r2SCAN+U predicts that VAs3O9 [Cc, #9] has a bulk modulus of 50 GPa.
DFT (r2SCAN) predicts that Sc3ZnGa2 [P4/mmm, #123] has a bulk modulus of 84 GPa.
DFT (r2SCAN) gives La2AuAl [P4/mmm, #123] a bulk modulus of 59 GPa.
r2SCAN+U predicts that FePtGaO6 [P-31c] has a bulk modulus of 184 GPa.
DFT (r2SCAN) gives YRu2Zn2B [P4/mmm, #123] a bulk modulus of 154 GPa.
DFT (r2SCAN) gives La3Zn4Sn2 [C2/m, #12] a bulk modulus of 62 GPa.
DFT (r2SCAN) predicts that Mg5RhAu [P4/mmm, #123] has a bulk modulus of 68 GPa.
DFT (r2SCAN) predicts that Rh2IrPt2 [Immm] has a bulk modulus of 297 GPa.
DFT (r2SCAN) predicts that zirconium nitride [P63/mmc, #194] has a bulk modulus of 259 GPa. Experiment gives ZrN (Fm-3m) a bulk modulus of 248 GPa.
DFT (r2SCAN) predicts that BaIrGa2 [Cmcm, #63] has a bulk modulus of 66 GPa.
DFT (r2SCAN) predicts that CsN3S2O4 [P21/c, #14] has a bulk modulus of 12 GPa.
DFT (r2SCAN) predicts that SrIrO4 [Pbcm, #57] has a bulk modulus of 133 GPa.
DFT (r2SCAN) gives La3AgGa3 [C2/m, #12] a bulk modulus of 54 GPa.
DFT (r2SCAN) gives Rh4Si3As [Pm] a bulk modulus of 198 GPa.
DFT (r2SCAN) gives Ti3Ga2Al3 [Pmmm, #47] a bulk modulus of 119 GPa.
r2SCAN+rVV10 gives Ba3Sb4O [P21/c] a bulk modulus of 30 GPa.
DFT (r2SCAN) gives La3InB [Pm-3m, #221] a bulk modulus of 46 GPa.
DFT (r2SCAN) predicts that silver selenide [P212121, #19] has a bulk modulus of 65 GPa.
DFT (r2SCAN) gives Ca4AuGa3 [Pmm2] a bulk modulus of 42 GPa.
r2SCAN+rVV10 gives lutetium oxyiodide [P4/nmm, #129] a bulk modulus of 40 GPa.
DFT (r2SCAN) predicts that Ti5PdPt4 [P4/mmm, #123] has a bulk modulus of 200 GPa.
r2SCAN+rVV10 gives MgMnTe2 [P-4m2, #115] a bulk modulus of 40 GPa.
DFT (r2SCAN) predicts that Ni3RuGa4 [P4/mmm, #123] has a bulk modulus of 186 GPa.
DFT (r2SCAN) predicts that Sc4PTe2Se [P2/m, #10] has a bulk modulus of 79 GPa.
DFT (r2SCAN) gives Pb4Zn2Si3O11(SO4) [P21] a bulk modulus of 54 GPa.
r2SCAN+rVV10 predicts that V2Te9 [C2/c] has a bulk modulus of 18 GPa.
DFT (r2SCAN) predicts that Sc8C3NSe3 [R-3m, #166] has a bulk modulus of 116 GPa.
DFT (r2SCAN) gives LaAuZn [Pnma] a bulk modulus of 66 GPa.
DFT (r2SCAN) predicts that BaSr2RhO6 [P21/c, #14] has a bulk modulus of 96 GPa.
DFT (r2SCAN) gives YPdAu2 [Pmmn] a bulk modulus of 126 GPa.
DFT (r2SCAN) gives PdPtS2 [Pmna, #53] a bulk modulus of 126 GPa.
DFT (r2SCAN) gives ZrTa4 [I4/m, #87] a bulk modulus of 167 GPa.